Computed values

IrNiGeSi (No. 26), uniaxially strained by -0.5% along [010]; PET-OMAD-S (machine-learned potential); atomic volume: 13.7 A^3/atom
InLiO (No. 12); DFT-r2SCAN; enthalpy of formation: -1.17 eV per atom
Al4Se3S, sheet; DFT-r2SCAN; electron affinity: 3.81 eV
Ag2Ga2Se3Te (No. 156); DFT (LDA); atomic volume: 22.6 A^3/atom
Nb2O5 (I4/mmm), at 7.5 GPa; DFT-PBE; calculated bandgap energy: 0.93 eV [observed: Nb2O5 (U3O8 type) at ambient pressure: band gap = 3.3 eV]
SrCaPt3O8 (No. 160); DFT-r2SCAN (remark: doubtful: it includes the strain energy of another functional's geometry); enthalpy of formation: -1.51 eV per atom
In3GaN4 (No. 6); GFN1-xTB (tight binding); softest optical mode frequency at q = 0 (negative if unstable): 67.38 cm⁻¹
Fe2CoAl (No. 123), [110]–[001] shear strain: +4.5%; DFT-PBEsol; mean NN distance: 2.382 Å; minimum distance from Fe to its nearest neighbors: 2.358 Å; maximum distance from Fe to its first-shell neighbors: 2.926 Å
Y2O3 (No. 114), biaxial ε∥ = +1.6%, (110) plane; TPSS; CBM effective mass: 0.51 m_e
Ge2SiN4 (No. 9), (100) plane strained biaxially by +3%, remaining dimensions unchanged; HSE06@PBE; calculated Eg (direct): 3.454 eV
MoReSe4 (No. 187), at the lattice parameters of MoReS4; rev-vdW-DF2; N(E) within ~0.2 eV of EF: 0.463 states/eV per atom
Cd4Be3SeTe6 (No. 160); PET-MAD-S 1.6 (machine-learned potential); enthalpy of formation: -0.49 eV per atom
In4AlP3As2 (R3m), -2.4% biaxial strain in the (0001) plane, other dimensions held; DFT-PBE; orientationally averaged effective hole mass (harmonic average): 0.130 m_e; E_strain: 14.55 meV per atom; average in-plane stress (tensile positive): -3.851 GPa
Pt2ZnAg (P4/mmm); DFT-PBE; atomic volume: 15.7 A^3/atom
TaW2MoS8 (No. 25); GFN1-xTB (tight binding); softest optical mode frequency at q = 0 (negative if unstable): 20.83 cm⁻¹
GeSiO4 (No. 14); DFT-PBEsol; CBM effective mass: 0.36 m_e
Li2IrGa (F-43m); DFT-PBEsol; atomic volume: 13.1 A^3/atom [observed: Li2IrGa (Fm-3m): volume = 13.77 Å³/atom (diffraction)]
anatase HfO2; DFT (LDA); calculated bandgap energy: 4.24 eV [observed: HfO2 (phase not stated): band gap = 5.8 eV (approximate value)]
SrZn2N2 (No. 164); PBE+rVV10L; atomic volume: 13.7 A^3/atom
InGa3Sb3As (No. 156); DFT-r2SCAN; G_VRH: 30.36 GPa; aggregate Young's modulus Y (VRH): 76.58 GPa; C11: 95.08 GPa; C12: 36.38 GPa; C13: 24.28 GPa; C33: 121.3 GPa
Mn4CoB2Si (I4/mcm); DFT-PBE; enthalpy of formation: -0.37 eV per atom
PdCoSi2 (P21/m); DFT-PBE; atomic volume: 13.4 A^3/atom
Ga8Te3Se3S2 (No. 156); PBE+D3(BJ); atomic volume: 25.9 A^3/atom
Sr3LaTaAl3O12 (No. 38), uniaxially strained by +1.6% along [100]; DFT-PBEsol; length of lattice vector a: 3.941 Å; unit-cell edge length b: 10.79 Å; length of lattice vector c: 10.82 Å; density: 6.178 g/cm3; mean NN distance: 2.041 Å; minimum distance from O to its nearest neighbors: 1.869 Å